First-principles data

GGA-PBEsol run on HgSe [P42/mnm] finished: mean atomic volume = 30.4 Å³ per atom; vs expt.: HgSe (F-43m): volume = 28.15 Å³/atom (diffraction)
rev-vdW-DF2 run on InAg [P63/mmc] finished: mean atomic volume = 23.4 Å³ per atom
MS1 run on Cs2CdS2 [Ibam], -0.8% biaxial strain in the (010) plane finished: mean atomic volume = 35.8 Å³ per atom
r²SCAN run on Sr2PtP [Amm2] finished: mean atomic volume = 26.4 Å³ per atom
DFT-LDA run on MgPb2SnTe4 [P2/m] finished: mean atomic volume = 30.6 Å³ per atom
DFT-LDA run on MgNi [P4/mmm] finished: mean atomic volume = 13.0 Å³ per atom
GGA-PBEsol run on Ca2CuB [R3m] finished: mean atomic volume = 22.3 Å³ per atom
r²SCAN run on Ba2SSe [R-3m] finished: mean atomic volume = 34.8 Å³ per atom
MACE-MPA-0+D3(BJ) (machine-learned potential) run on Ga3AlAs2Sb2 [Pmm2], under biaxial strain of +1.6% in the (100) plane finished: mean atomic volume = 26.2 Å³ per atom
WC run on MgO [Fm-3m], uniaxially strained by +2.25% along [111] finished: mean atomic volume = 9.5 Å³ per atom; vs expt.: unstrained MgO (Fm-3m): volume = 9.34 Å³/atom (diffraction)
DFT-LDA run on AgCu5 [P4/mmm], uniaxially strained by -1.5% along [110] finished: mean atomic volume = 11.8 Å³ per atom
vdW-DF2 run on In2Ga2PSb3 [P3m1], uniaxially strained by +1.6% along [0001] finished: mean atomic volume = 34.3 Å³ per atom
AM05 run on Nb4Mo [I4/m], +1% biaxial strain in the (001) plane finished: mean atomic volume = 17.3 Å³ per atom
r²SCAN run on B20 RuGe [P213] finished: mean atomic volume = 14.3 Å³ per atom
r²SCAN run on InGaPAs [Pmm2], -3.6% uniaxial strain along [001] finished: mean atomic volume = 23.9 Å³ per atom
DFT-LDA run on SiGe7 [P-4m2], uniaxially strained by -1% along [110] finished: mean atomic volume = 22.1 Å³ per atom
MACE-MPA-0 (machine-learned potential) run on NaSc2NbO6 [R3] finished: mean atomic volume = 12.5 Å³ per atom
HSE run on TiHfTaGe6 [P2], pressure: 1.5 GPa finished: mean atomic volume = 16.2 Å³ per atom
PET-OMAD-S (machine-learned potential) run on Hf2S [P63/mmc] finished: mean atomic volume = 18.9 Å³ per atom
PET-MAD-S 1.6 (machine-learned potential) run on YRhTe [F-43m], -1.6% biaxial strain in the (111) plane finished: mean atomic volume = 22.6 Å³ per atom
r2SCAN+D3(BJ) run on SnPtS2Te2 [P2/m], uniaxially strained by -1.2% along [100] finished: mean atomic volume = 25.6 Å³ per atom
PET-OMat-S+D3(BJ) (machine-learned potential) run on ZnPbO3 [R-3] finished: mean atomic volume = 12.6 Å³ per atom
r²SCAN run on CsCu2BiCl6 [R-3], pressure: 1.5 GPa finished: mean atomic volume = 30.9 Å³ per atom
PET-OMAD-S (machine-learned potential) run on Cd2HgZnTe4 [P-4m2] finished: mean atomic volume = 32.7 Å³ per atom
HSE run on YGdAl4 [F-43m] finished: mean atomic volume = 20.4 Å³ per atom
GGA-PBEsol run on La2O2Te [I4/mmm] finished: mean atomic volume = 21.6 Å³ per atom; vs expt.: volume = 22.13 Å³/atom (diffraction)
HSE06+D3(BJ) run on PtSnTe3S [P3m1] finished: mean atomic volume = 24.1 Å³ per atom
optB88-vdW run on Re3N [P-6m2] finished: mean atomic volume = 12.4 Å³ per atom
SG4 run on Sn4Pb2SiC [I-4] finished: mean atomic volume = 27.8 Å³ per atom
BKS (force field) run on stishovite (SiO2) finished: mean atomic volume = 7.6 Å³ per atom; vs expt.: volume = 7.75 Å³/atom (diffraction)
r²SCAN run on NaMgAsO4 [I-4] finished: mean atomic volume = 15.1 Å³ per atom
PET-OMAD-S (machine-learned potential) run on ScGaN2 [Cm], uniaxially strained by -2% along [010] finished: mean atomic volume = 12.3 Å³ per atom